When Sc$_{5}$Se$_{8}$ [C2/m, #12] is calculated with r2SCAN meta-GGA, the electron-phonon resistivity at 300 K is 71.6 uOhm cm. When SrSn$_{3}$Se$_{4}$ [Cmmm, #65] is calculated with r2SCAN meta-GGA (remark: without spin-orbit coupling), the calculated band gap is 0.00 eV. We ran r2SCAN+rVV10 on BiInS2 [R-3m] and found that its formation enthalpy is -0.42 eV per atom. When CaAg$_{2}$Ge$_{2}$ [I4/mmm, #139] is calculated with DFT (PBEsol), the density is 6.71 g/cm³, the E$_{compound}$ − E$_{competing}$ phases is -31 meV per atom and the electronic density of states at the Fermi level N(E$_{F}$) is 0.27 per eV per atom. When adelite (CaMg(AsO$_{4}$)(OH)) is calculated with r2SCAN meta-GGA, the total magnetic moment per atom is 0.00 μB per atom. We ran r2SCAN meta-GGA on inverse perovskite Ti$_{3}$InN(111) surface and found that its surface energy per unit area is 1.87 J/m2. We ran Boltzmann equation in r2SCAN on RaAl(BO3)F2 [P-62c] and found that its fraction of the phonon thermal conductivity carried by interband tunneling at 300 K (r2SCAN BTE) is 5.72 %, its ratio of maximum to minimum directional lattice thermal conductivity at 300 K from the Boltzmann transport equation with the r2SCAN functional is 1.32, its worst-direction phonon thermal conductivity k$_{ph}$ at 300 K (Boltzmann transport, r2SCAN) is 2.67 W/(m·K), its mean relative phonon linewidth at 300 K (BTE, r2SCAN) is 2.56 % and its average κ$_{L}$ (r2SCAN, 300 K) is 3.23 W/(m·K). When Ba3Cr2S6 [R-3c] is calculated with r2SCAN meta-GGA, the total magnetic moment per atom is 0.00 μB per atom. When ZnInAsSe [R3m, #160] is calculated with HSE06+D3, the total magnetic moment per atom is 0.00 μB per atom. Experiment gives TiO (NaCl structure, Fm-3m) a density of 4.93 g/cm³ (about 16% of lattice sites vacant). Experiment gives TiO (phase not stated) a cohesive energy of 6.44 eV per atom. We ran r2SCAN meta-GGA on titanium(II) oxide [P$\bar{6}$2m, #189] and found that its density is 5.17 g/cm³, its E$_{compound}$ − E$_{competing}$ phases is -70 meV per atom, its cohesive energy per atom is 6.57 eV per atom and its electronic density of states at the Fermi level N(E$_{F}$) is 0.09 per eV per atom. When Y$_{3}$MoO$_{6}$ [R$\bar{3}$, #148] is calculated with HSE06 hybrid DFT, the total magnetic moment per atom is 0.00 μB per atom. We ran Boltzmann equation in r2SCAN, with Zn's mass set to 24.3 on Sr2ZnSi2O7 [P-421m] (temperature: 300, mass of: Zn, mass: 24.3) and found that its wave-like tunneling fraction of the lattice thermal conductivity at 300 K from the Boltzmann transport equation in r2SCAN with the mass of one element altered is 18.95 %, its Γ$_{4ph}$/Γ$_{total}$ of heat-carrying phonons at 300 K (r2SCAN, BTE, mass of one element changed) is 9.7 %, its mean free path Λ$_{50}$ at which the normalized cumulative κ$_{lat}$ reaches 0.5 (r²SCAN BTE, one element's mass modified, T = 300 K) is 28.7 nm, its r2SCAN phonon thermal conductivity in the a direction at 300 K from Boltzmann transport theory with one element's mass artificially altered is 2.73 W/(m·K), its b-direction κ$_{ph}$ at 300 K from the Peierls–Boltzmann equation at the r²SCAN level, with one element assigned a different atomic mass is 2.73 W/(m·K) and its c-axis lattice thermal conductivity at 300 K from the Boltzmann transport equation in r2SCAN with the atomic mass of one element altered is 2.09 W/(m·K). When Ir$_{2}$InGa$_{2}$ [P4/nmm, #129] is calculated with r2SCAN meta-GGA, the total magnetic moment per atom is 0.00 μB per atom. When CdGa$_{4}$Sb$_{4}$S [R3m, #160] is calculated with r2SCAN+rVV10, from the elastic constants, the polycrystalline longitudinal sound velocity is 4.24 km s⁻¹, the v$_{t}$ (polycrystal) is 2.39 km s⁻¹ and the elastic Debye temperature is 259 K. We ran r2SCAN's bands fitted to HSE06's (with spin-orbit coupling) on Mg$_{2}$SnGeN$_{4}$ [Pc, #7] (temperature: 300, bands: hse06, carriers: electrons, doping: 19) and found that its input bandgap (HSE06+SOC) is 3.06 eV. When MgTa$_{2}$N$_{4}$ [Cmcm, #63] is calculated with HSE06 hybrid DFT, the total magnetic moment per atom is 0.00 μB per atom. When the (311) surface of AgGaCr4S8 [F-43m] is calculated with r2SCAN meta-GGA, the surface energy per unit area is 0.73 J/m2. When Al2Hf5N3 [R-3m] is calculated with r2SCAN meta-GGA, the G is 131 GPa and the tensile modulus is 317 GPa. In the lab, CaTiO3 (Pnma) shows a volume of 11.18 Å³/atom (298 K, diffraction). We ran r2SCAN+rVV10 on orthorhombic CaTiO3 [Pnma] and found that its cell volume per atom is 11.1 A^3/atom. When CaIr$_{2}$P$_{2}$ [P3$_{2}$21, #154] (temperature: 600, carriers: electrons, doping: 19) is calculated with phonons at Γ and the response to a field (r2SCAN+rVV10), the static dielectric constant ε$_{s}$ (AMSET input) is 43.9 and the effective polar optical phonon energy is 28 meV. We ran r2SCAN meta-GGA on orthorhombic lanthanum dititanate [Cmc2$_{1}$, #36] and found that its r2SCAN electronic dielectric constant is 5.15. When Sr$_{2}$Zn$_{3}$Ge [Cm, #8] is calculated with r2SCAN meta-GGA, the formation enthalpy is -0.40 eV per atom. When CaCo$_{2}$O$_{4}$ [I4$_{1}$/a, #88] is calculated with Boltzmann equation in r2SCAN+U+rVV10, the wave-like tunneling fraction of the lattice thermal conductivity at 300 K from the Boltzmann transport equation with r2SCAN+U is 7.58 % and the average phonon linewidth-to-frequency ratio at 300 K from the Boltzmann transport equation with r2SCAN+U is 2.09 %. We ran r2SCAN+rVV10 on CaSnP [P4/nmm, #129] and found that its total magnetic moment per atom is 0.00 μB per atom. When CsCl-type CaTl is calculated with r2SCAN+rVV10, the incompressibility is 39 GPa. We ran r2SCAN meta-GGA on Tb$_{7}$MnI$_{12}$(11$\bar{2}$0) surface [R$\bar{3}$, #148] and found that its surface energy per unit area is 0.14 J/m2. Experiment gives B (β-rhombohedral, R-3m) a thermal conductivity of 27.4 W/(m K) (298 K). We ran HSE06 hybrid DFT on α-elemental boron [R$\bar{3}$m, #166] (temperature: 300) and found that its κ$_{ph}$ at 300 K along the most thermally conductive direction, from the BTE at the HSE06 level is 195.85 W/(m·K), its mean lattice contribution to the thermal conductivity at 300 K with all elements monoisotopic (Boltzmann equation, HSE06) is 163.49 W/(m·K), its proportion of heat-carrying phonon scattering due to 4-phonon interactions at 300 K (Peierls-Boltzmann equation, HSE06 hybrid functional) is 1.2 %, its Λ at κ$_{cum}$/κ$_{L}$ = 0.5 (HSE06 phonon BTE, 300 K) is 309.5 nm, its a-axis lattice thermal conductivity at 300 K (BTE, HSE06) is 107.80 W/(m·K) and its HSE06-BTE κ$_{l}$ ∥ b at 300 K is 107.80 W/(m·K). In the lab, Ti3AlC2 (P63/mmc) shows a bulk modulus of 156 GPa (MAX phase). We ran r2SCAN+rVV10 on Ti3AlC2 [P63/mmc] and found that its incompressibility is 171 GPa. We ran G₀W₀@r2SCAN (with r2SCAN's spin-orbit coupling added) on ordered In$_{0.75}$Ga$_{1.25}$O$_{3}$ [Ia$\bar{3}$d, #230] and found that its calculated lowest direct energy gap at the G0W0 level including spin–orbit interaction is 3.83 eV and its calculated energy of the minimum direct gap above E$_{g}$ in G₀W₀ with SO coupling is 0.00 eV. We ran r2SCAN+U on Gd2MoO6 [C2/c] and found that its incompressibility is 120 GPa. When ordered MgTe$_{0.5}$S$_{0.5}$ [I$\bar{4}$2d, #122] is calculated with r2SCAN+rVV10, the κ$_{L}$ along the highest-κ direction at 300 K (r2SCAN, BTE) is 8.57 W/(m·K). When Na$_{7}$Cd$_{2}$ [P$\bar{3}$m1, #164] is calculated with r2SCAN+rVV10, the width of the spectral range with hyperbolic behavior is 0.00 eV, the CIELAB chroma is 2, the lightness L* is 94, the CIELAB a* is -1, the CIE b* is 2 and the minimum plasma frequency over polarization directions is 5.03 eV.